Calculated properties

According to PET-OMAD-S (machine-learned potential), KO4I (I41/a) has a volume of 18 Å³/atom. When it is measured, the volume is 17.49 Å³/atom (diffraction).